Computed values

BEEF-vdW predicts that Nb$_{4}$W$_{2}$Mo$_{3}$ in P-3m1 has a volume of 16.9 Å³/atom.
PET-OMat-S (machine-learned potential) predicts that Ni$_{5}$GeSi in P4/mmm (biaxially strained by -1% in the (110) plane) has a volume of 11.7 Å³/atom.
In the lab, Zr3O (R-3c) at ambient pressure shows a volume of 17.83 Å³/atom (diffraction). DFT-PBEsol gives Zr3O in P6322 (at 10 GPa) a volume of 16.4 Å³/atom.
DFT-PBEsol gives Cd6S5Te in R3 (at 1.5 GPa) a volume of 25.6 Å³/atom.
r2SCAN+D3(BJ) predicts that HfZr2S2Te4 in Cm has a volume of 28.5 Å³/atom.
DFT-PBEsol gives Ca2MgSi2S7 in P-421m a volume of 22.9 Å³/atom.
DFT-PBEsol gives LiYbCd in P-6m2 a volume of 24.1 Å³/atom.
When unstrained Sr3Ti2O7 (I4/mmm) is measured, the volume is 12.92 Å³/atom (diffraction). DFT-r2SCAN predicts that Ruddlesden–Popper Sr$_{3}$Ti$_{2}$O$_{7}$ (biaxially strained by +1.5% in the (100) plane) has a volume of 13.3 Å³/atom.
PET-OMat-S (machine-learned potential) gives SrCoGaO$_{6}$ in P312 a volume of 13.3 Å³/atom.
DFT-r2SCAN predicts that ZrMoSi in Pnma (biaxially strained by +1% in the (100) plane) has a volume of 17.1 Å³/atom.
DFT-r2SCAN gives CrRh in Pmma a volume of 12.6 Å³/atom.
MACE-MPA-0 (machine-learned potential) predicts that Rb$_{2}$H$_{4}$AsPO$_{8}$ in C2 has a volume of 14.7 Å³/atom.
BLYP gives CaAg$_{2}$Se$_{4}$ in I4$_{1}$/a (pressurized to 1 GPa) a volume of 26.6 Å³/atom.
DFT-r2SCAN gives ScPd$_{6}$Pb$_{2}$ in P-62m a volume of 17.7 Å³/atom.
MACE-MPA-0 (machine-learned potential) predicts that Ti2ZrO6 in P-3m1 has a volume of 10.1 Å³/atom.
MACE-MPA-0 (machine-learned potential) gives Zn$_{3}$STe$_{2}$ in C222 (biaxially strained by -2.25% in the (001) plane) a volume of 23.1 Å³/atom.
DFT-PBEsol predicts that NaLaTa$_{2}$O$_{6}$ in Fm-3m has a volume of 12.7 Å³/atom.
DFT-r2SCAN predicts that Mg$_{2}$Hg$_{2}$SSe$_{3}$ in R3m has a volume of 27.0 Å³/atom.
DFT-r2SCAN predicts that PtAlO$_{4}$ in Cmmm has a volume of 9.9 Å³/atom.
DFT-PBEsol gives rhombohedral As2CuK4Rb in R-3m a volume of 30.7 Å³/atom.
DFT-PBEsol gives MnAgCuAl in F-43m a volume of 14.1 Å³/atom.
SevenNet-0 (machine-learned potential) predicts that IrYF$_{6}$ in R-3 has a volume of 16.0 Å³/atom.
DFT-r2SCAN gives Nb$_{2}$MoRu in Fm-3m a volume of 16.2 Å³/atom.
DFT-HSE06 predicts that Sc$_{5}$Cu$_{4}$Al in P4/mmm (uniaxially strained by +3% along [100]) has a volume of 18.0 Å³/atom.